GGA-PBE run on MgZn3Se4 [P-43m] finished: mass per unit volume = 4.561 g cm⁻³, average nearest-neighbor distance = 2.503 Å, lattice parameter a = 5.802 Å, mean Zn–neighbor distance (4 nearest neighbors) = 2.494 Å, mean Mg–neighbor distance (4 nearest neighbors) = 2.570 Å
SCAN run on MoRu2Co [P4/mmm] finished: DOS near EF (about ±0.4 eV) = 0.791 states/eV per atom
HSE06 hybrid DFT run on CuAlTe2 [I-42d], (110) surface, 8.5 Å film finished: computed min. direct gap = 2.003 eV [measured: bulk CuAlTe2 (I-42d): band gap 2.18 eV (single crystal, 80 K, absorption edge from transmission and reflection)]
GGA-PBEsol run on ClCu2N2Sc [#187] finished: volume per atom = 12.6 Å^3/atom
PW91 run on ordered PbSe0.5S0.5 [#123] (remark: doubtful: it includes the strain energy of another functional's geometry) finished: energy of mixing ΔE_mix (reference states: PbSe and PbS, both in space group Fm-3m) = 12.68 meV per atom
MACE-MPA-0 (machine-learned potential) run on CoNi3Si8 [#123], Cu(Ni) (site 1 of 2), site fraction 1/12 finished: ΔE_sub = 1.97 eV
PBEsol+D3 run on Ga3Al2InN6 [P31m] finished: volume per atom = 11.6 Å^3/atom
HSE03 run on YN, (001) film, about 7 Å thick, with Gd for the outermost Y finished: maximum atom-resolved spin moment = 6.871 Bohr magnetons